Simulation summary

GaTe, sheet, on the lattice of GaSe
functional: PBEsol
conduction band minimum below the vacuum level: 3.7 eV

MgCdW2O8 (P2), +3.6% uniaxial strain along [001], other dimensions held
functional: HSE06@PBE
computed direct band gap: 4.856 eV

trigonal kalsilite (KAlSiO4), -3% biaxial strain in the (0001) plane
functional: LDA
electron effective mass: 0.48 m_e

anatase (TiO2), +3% biaxial strain in the (001) plane, other dimensions held
functional: PET-MAD-S 1.6 (machine-learned potential)
remark: without LO-TO splitting
top zone-centre optical mode: 533 cm^-1
measured: unstrained TiO2 (anatase, I41/amd): highest zone-centre phonon 639 cm⁻¹ (powder, Raman)